r2SCAN predicts that TaRu2In (space group Fm-3m) has a cell volume per atom of 15.9 A^3/atom.
rVV10 gives Sn3TeS2Se3 (space group P3m1) (same cell size and shape as Pt3TeS2Se3) a frequency of the lowest Γ-point optical mode (negative values denote imaginary frequencies) of 44.20 cm⁻¹.
mBEEF predicts that LuAl2Si2 (space group P-3m1) (ε_biax = +1.6% in the (0001) plane, all other strains zero) has a N(E) within ~0.2 eV of E_F of 0.270 states/eV per atom, a total energy per atom referenced to zero strain of 8.374 meV atom⁻¹ and an average of the two in-plane principal stresses (tension taken as positive) of 5.161 GPa.
HSE06 gives BeAg2GeS4 (space group I-4) a calculated bandgap energy of 2.70 eV.
PBEsol predicts that BaMgPF (space group P4/nmm) has a frequency of the lowest Γ-point optical mode (negative values denote imaginary frequencies) of 78.98 cm⁻¹, a Tr(κ_L)/3 at room temperature of 5.207 W/m·K, a lattice thermal conductivity κ_⊥ (normal to c) at room temperature of 6.245 W/m·K, a c-axis phonon thermal conductivity κ_ph at room temperature of 3.130 W/m·K and a lattice thermal conductivity (κ_xx + κ_yy + κ_zz)/3 at room temperature with one isotope per element of 5.274 W/m·K.
HISS+SOC gives Ba3SiO (space group Imma) a cell volume per atom of 30.5 A^3/atom.
PBEsol gives Fe4Pt5 (space group I4/mmm) a frequency of the lowest Γ-point optical mode (negative values denote imaginary frequencies) of 73.84 cm⁻¹.
PBEsol gives YHfN2 (space group R-3m) a cell volume per atom of 12.6 A^3/atom.
r²SCAN+SOC gives M-YTaO4 (uniaxial strain ∥ [100]: +2%) a cell volume per atom of 12.3 A^3/atom. As measured, unstrained YTaO4 (P2/c) has a volume of 12.22 Å³/atom (diffraction).
PET-OMAD-S (machine-learned potential) predicts that Zn4AsPN6 (space group Cm) has a cell volume per atom of 11.0 A^3/atom.
PBEsol predicts that Mg4ScAg (space group P4/mmm) (remark: doubtful) has a room-temperature resistivity of 16.0 μΩ cm.
PBEsol+DMFT gives NbHfS4 (space group P-6m2) a largest long-lived d-shell local moment in the paramagnetic state of 0.301 μ_B, a largest unscreened (instantaneous) d-shell local moment of 1.693 μ_B and a quasi-particle mass in units of the bare band mass of 1.227.